Computed values

r²SCAN+rVV10 gives Na2HgSnSe4 [I-4] an atomic volume of 29.8 Å3/atom.
PBE predicts that CeNi4IrAs3 [Cmc21] has an atomic volume of 15.5 Å3/atom.
HSE06 gives Cu3PSeS3 [Pmn21] an atomic volume of 18.3 Å3/atom.
PBE gives La2B7C [P4bm] (non-spin-polarized) an atomic volume of 10.8 Å3/atom.
PBE gives TiMnRh2 [Fm-3m] an atomic volume of 14.5 Å3/atom.
PBE gives Li8MgGe [R-3m] (non-spin-polarized) an atomic volume of 17.7 Å3/atom.
PBE gives CsLiMnP2 [I-4m2] an atomic volume of 23.9 Å3/atom.
Measurements on Na4TeO5 (P-1) find a volume of 11.88 Å³/atom (diffraction). r²SCAN+rVV10 gives Na4TeO5 [I4] an atomic volume of 12.4 Å3/atom.